Computed values

- Ti4Al2CN (P-3m1): PBEsol cell parameter a 3.005 Å, c lattice constant 13.56 Å, theoretical density 4.251 g/cm3, ⟨d_NN⟩ 2.264 Å, minimum distance from Ti to its nearest neighbors 2.071 Å, longest Ti–neighbour distance in the first coordination sphere 2.082 Å [experiment: Ti2AlC0.5N0.5 (alloy, hexagonal, P63/mmc): density = 4.2 g/cm³ (polycrystal, experimental density)]
- GdNiZn₂Al₂ intermetallic (Cmcm, no. 63): PBE+U cell parameter a 4.106 Å, cell length b 15.46 Å, c lattice constant 6.510 Å
- Ag₃Cu₃Sn₂ intermetallic (Pmm2, no. 25), (001)-plane biaxial strain: +0.75%: PBEsol cell parameter a 4.524 Å, cell length b 5.844 Å, c lattice constant 4.903 Å, theoretical density 9.628 g/cm3, ⟨d_NN⟩ 2.733 Å, minimum distance from Cu to its nearest neighbors 2.701 Å
- Ge1 Ni4 Si3 (R3, no. 146), (0001)-plane biaxial strain: -1%: PBEsol cell parameter a 6.300 Å, c lattice constant 7.988 Å, theoretical density 7.107 g/cm3, ⟨d_NN⟩ 2.352 Å, minimum distance from Ni to its nearest neighbors 2.330 Å, longest Ni–neighbour distance in the first coordination sphere 2.843 Å
- SnGeSb4Se8 (Cm), -3% biaxial strain in the (010) plane: PBEsol cell parameter a 12.38 Å, cell length b 5.710 Å, c lattice constant 11.12 Å, theoretical density 6.107 g/cm3, ⟨d_NN⟩ 2.664 Å, minimum distance from Sb to its nearest neighbors 2.647 Å
- Ga4 P1 Sb3 (P-43m, no. 215): PBE cell parameter a 6.037 Å, theoretical density 5.095 g/cm3, ⟨d_NN⟩ 2.542 Å
- ScAlN₂ (scandium aluminum nitride) (P4/mmm, no. 123), at a pressure of 9 GPa: PBE cell parameter a 3.024 Å, c lattice constant 4.294 Å, theoretical density 4.228 g/cm3, ⟨d_NN⟩ 2.138 Å, minimum pair distance r_min around Al sites 2.138 Å
- WMo₃Te₈ (tungsten molybdenum telluride) (Pmm2, no. 25), (010)-plane biaxial strain: -2%: rev-vdW-DF2 cell parameter a 3.475 Å, cell length b 14.31 Å, c lattice constant 6.018 Å, theoretical density 8.281 g/cm3, ⟨d_NN⟩ 2.722 Å, minimum distance from Te to its nearest neighbors 2.721 Å
- Cs₂AgInCl₆ double perovskite (Fm-3m, no. 225), at a pressure of 0.5 GPa: PBE cell parameter a 10.59 Å, theoretical density 3.925 g/cm3, ⟨d_NN⟩ 2.814 Å, minimum distance from Cl to its nearest neighbors 2.561 Å, longest Cl–neighbour distance in the first coordination sphere 2.733 Å, volume strain ε_V -1.879 % [experiment: Cs2AgInCl6 (cubic double perovskite (elpasolite), Fm-3m) at ambient pressure: a = 10.481 Å (powder XRD)]
- BaSrHf₂O₆ (barium strontium hafnium oxide) (P4/mmm, no. 123), at a pressure of 3 GPa: PBE cell parameter a 4.149 Å, c lattice constant 8.298 Å, theoretical density 7.879 g/cm3, ⟨d_NN⟩ 2.237 Å, average nearest-neighbor distance at the 6-coordinate Hf site 2.075 Å
- Gd2 Mo1 O8 Si1 (I-4, no. 82), (001)-plane biaxial strain: -0.75%: PBEsol cell parameter a 5.027 Å, c lattice constant 11.14 Å, theoretical density 6.686 g/cm3, ⟨d_NN⟩ 1.823 Å, minimum distance from O to its nearest neighbors 1.669 Å, longest O–neighbour distance in the first coordination sphere 1.778 Å
- MgHfSc₂ intermetallic (Pmm2, no. 25), at a pressure of 8 GPa: PBEsol cell parameter a 3.015 Å, cell length b 4.861 Å, c lattice constant 5.496 Å, theoretical density 6.033 g/cm3, ⟨d_NN⟩ 3.004 Å
- ScHfMo₂Ga₂ intermetallic (Amm2, no. 38): PBEsol cell parameter a 8.658 Å, cell length b 5.231 Å, c lattice constant 9.081 Å, theoretical density 8.961 g/cm3, ⟨d_NN⟩ 2.715 Å, minimum distance from Mo to its nearest neighbors 2.487 Å
- TaWSi₄ (tantalum tungsten silicide) (C2/m, no. 12), (010)-plane biaxial strain: +2.4%: PBE cell parameter a 8.860 Å, cell length b 3.192 Å, c lattice constant 6.672 Å, theoretical density 9.059 g/cm3, ⟨d_NN⟩ 2.666 Å, minimum distance from Si to its nearest neighbors 2.658 Å
- GaAlP2 (P3m1): PBE cell parameter a 3.884 Å, c lattice constant 6.389 Å, theoretical density 3.157 g/cm3, ⟨d_NN⟩ 2.381 Å, minimum distance from Al to its nearest neighbors 2.378 Å, longest Al–neighbour distance in the first coordination sphere 2.392 Å
- TiWO₅ (titanium tungsten oxide) (Pm, no. 6), at a pressure of 7.5 GPa: PBEsol cell parameter a 6.058 Å, cell length b 3.671 Å, c lattice constant 7.155 Å, theoretical density 6.511 g/cm3, ⟨d_NN⟩ 1.851 Å, minimum distance from W to its nearest neighbors 1.777 Å